First-principles data

[rVV10] brucite H2MgO2: B0 = 58 GPa; vs experiment: bulk modulus = 39.6 GPa (brucite (CdI2-type, trigonal), 300 K, synchrotron powder X-ray diffraction under pressure)
[MACE-MPA-0 (machine-learned potential)] Ge4 Ni2 Pd1 Ru1 (space group Pm, No. 6): B0 = 127 GPa
[PET-OMat-S (machine-learned potential)] Co3 Ge1 Si2 Sn1 V3 (space group Pm, No. 6): B0 = 138 GPa
[PBE+D3(BJ)] WMoSe2Te2 (space group P-6m2): B0 = 54 GPa
[GGA-PBE] iron disilicide (space group P4/mmm, No. 123): B0 = 183 GPa; vs experiment: bulk modulus = 182 GPa (α)
[EAM (force field)] elemental iron (space group I4/mmm, No. 139) (remark: doubtful): B0 = 102 GPa; vs experiment: Fe (Im-3m): bulk modulus = 165 GPa
[PBE+D3(BJ)] rhombohedral indium(II) selenide: B0 = 27 GPa; vs experiment: bulk modulus = 24 GPa (γ, single crystal, single-crystal XRD)
[GGA-PBE] Ga1 N2 Sc1 (space group P4/mmm, No. 123): B0 = 190 GPa
[SevenNet-l3i5+D3(BJ) (machine-learned potential)] Cd1 Hg1 S2 (space group P3m1, No. 156): B0 = 57 GPa
[r²SCAN+rVV10] rock-salt SnSb (space group Fm-3m): B0 = 61 GPa
[SevenNet-l3i5 (machine-learned potential)] Ag1 Al1 O12 Sb4 (space group P2/m, No. 10): B0 = 125 GPa
[r²SCAN] rock-salt stannous telluride: B0 = 44 GPa; vs experiment: bulk modulus = 44.7 GPa (cubic, single crystal, 150 K, from single-crystal elastic constants)
[GGA-PBEsol] sodium monophosphide (space group P4/mmm, No. 123): B0 = 52 GPa
[PBEsol+U] silver copper selenide (space group Cmcm, No. 63): B0 = 44 GPa
[GGA-PBEsol] Ba2 F1 Sb1 (space group P4/mmm, No. 123): B0 = 36 GPa
[revPBE] zinc-blende ZnO: B0 = 122 GPa; vs experiment: ZnO (hexagonal, P63mc): bulk modulus = 143 GPa (polycrystal, 293 K)
[SevenNet-0 (machine-learned potential)] MnCoNi4Al4 (space group P4mm): B0 = 143 GPa
[PET-OMat-S (machine-learned potential)] nickelous oxide (space group Fm-3m, No. 225) (remark: not the ground state): B0 = 178 GPa; vs experiment: bulk modulus = 190 GPa (rocksalt)
[PBE+D3(BJ)] Al3As2Sb (space group I-4m2): B0 = 66 GPa
[GGA-PBE] I1 La1 Na1 Sb1 (space group P4/mmm, No. 123): B0 = 33 GPa
[GGA-PBE] Mo1 O1 Se1 (space group P4/nmm, No. 129): B0 = 38 GPa
[PET-OMAD-S (machine-learned potential)] Sc3NbN4 (space group Pm-3m): B0 = 230 GPa
[DFT-LDA] L12 TiZn3 (space group Pm-3m, No. 221): B0 = 130 GPa
[MACE-MPA-0 (machine-learned potential)] Al4 As3 P1 (space group Pmm2, No. 25): B0 = 88 GPa